Li2AuSn (F-43m): theory against experiment

Lattice constant a
- calculated, DFT-r2SCAN: 6.475 Å
- calculated, DFT-PBEsol: 6.437 Å
- measured: 6.438 Å (diffraction)

Volume
- calculated, DFT-r2SCAN: 16.99 Å³/atom
- calculated, LAK: 17.74 Å³/atom
- calculated, SCAN: 16.37 Å³/atom
- calculated, rev-vdW-DF2: 17.57 Å³/atom
- calculated, PBEsol+D3(BJ): 15.87 Å³/atom
- calculated, PET-OMat-S (machine-learned potential): 17.45 Å³/atom
- calculated, DFT-PBE: 17.47 Å³/atom
- calculated, SevenNet-l3i5 (machine-learned potential): 17.52 Å³/atom
- calculated, DFT-PBEsol: 16.67 Å³/atom
- calculated, DFT (LDA): 16.14 Å³/atom
- calculated, PBE+D3(BJ): 16.47 Å³/atom
- calculated, TPSS: 17.23 Å³/atom
- calculated, PET-MAD-S 1.6 (machine-learned potential): 17 Å³/atom
- calculated, optB88-vdW: 17.7 Å³/atom
- measured: 16.68 Å³/atom (diffraction)